Experiment gives SnSb (Fm-3m) a volume of 28.79 Å³/atom (diffraction). optB86b-vdW gives rock-salt SnSb a volume of 29.1 Å³ per atom.
OFR2 gives orthorhombic Sr2Mg2PdPtSi4 in C222, orthorhombic ((100)-plane biaxial strain: +2.25%) a volume of 19.8 Å³ per atom.
r2SCAN+SOC predicts that hexagonal Ti6InSb2 (titanium indium antimonide) in P-62m, hexagonal has a volume of 19.0 Å³ per atom.
MACE-MPA-0 (machine-learned potential) gives rhombohedral NaCa2InBr6 (sodium calcium indium bromide) in R3, rhombohedral a volume of 34.5 Å³ per atom.
HSE06 predicts that monoclinic Sr2ThLi2S5 (strontium thorium lithium sulfide) in C2/m, monoclinic has a volume of 23.2 Å³ per atom.
PBEsol predicts that monoclinic Hg5ZnS5Te in Cm, monoclinic has a volume of 25.8 Å³ per atom.
r2SCAN+D3(BJ)-ATM gives orthorhombic Ca-Mg-Pd compound Ca2MgPd2 in Immm, orthorhombic a volume of 22.3 Å³ per atom.
SevenNet-l3i5 (machine-learned potential) gives rhombohedral La6BiAsO12 in R-3, rhombohedral a volume of 17.5 Å³ per atom.
HSE06 gives thortveitite-type Sc2Ge2O7 ((100)-plane biaxial strain: -1.5%) a volume of 12.3 Å³ per atom.
WC gives tetragonal MgAu2Se4 (magnesium gold selenide) in I41/a, tetragonal a volume of 22.1 Å³ per atom.
r2SCAN+D3(BJ) gives In3GaSe4 in R3m (+3% biaxial strain in the (0001) plane) a volume of 29.3 Å³ per atom.
When unstrained As2Te3 (C2/m) is measured, the volume is 28.35 Å³/atom (300 K, diffraction). HSE06+D3(BJ) predicts that β-As2Te3 (uniaxial [0001] strain of -4.5%) has a volume of 25.4 Å³ per atom.
MACE-MPA-0 (machine-learned potential) predicts that CoPdPt2N in P4/mmm has a volume of 13.1 Å³ per atom.
vdW-DF predicts that SrMg5Bi4 in P-3m1 has a volume of 32.0 Å³ per atom.
MS-B86bl predicts that ZrNb2N in P4/nmm has a volume of 15.3 Å³ per atom.
HSE06 gives SrPdAuSi2 in I-4m2 (-1.2% uniaxial strain along [110]) a volume of 19.0 Å³ per atom.